DFT results

Within DFT-PBE, tetragonal PbZnTe$_{2}$ in P-4m2 is found to have a ΔE$_{f}$ of -0.28 eV per atom. Within DFT-PBE, CsCl-type rhodium aluminide is found to have a ΔE$_{f}$ of -1.05 eV per atom. When it is measured, the formation enthalpy is -212.7 kJ/mol (powder, direct synthesis calorimetry). orthorhombic TiCoCu$_{2}$ in Pmmm was studied in RPBE (remark: doubtful: it includes the strain energy of another functional's geometry), where its ΔE$_{f}$ equals 0.01 eV per atom. zinc-blende indium antimonide was studied in DFT-PBE, where its ΔE$_{f}$ equals -0.13 eV per atom. Measurements on it find a formation enthalpy of -30.5 kJ/mol, or -0.158 eV/atom. Within PBE+U, cubic MgCr$_{7}$O$_{12}$ in Im-3 is found to have a ΔE$_{f}$ of -2.15 eV per atom. Within SevenNet-0 (machine-learned potential), a sheet of FeNbSe4 is found to have a ΔE$_{f}$ of -0.55 eV per atom. Within DFT (r2SCAN), cubic barium titanate in Pm-3m is found to have a ΔE$_{f}$ of -3.40 eV per atom. In the lab, BaTiO3 (P4mm) shows a formation enthalpy of -1659.8 kJ/mol (298 K). Within DFT (LDA), NaAg3Li4S4 in P-43m is found to have a ΔE$_{f}$ of -0.93 eV per atom.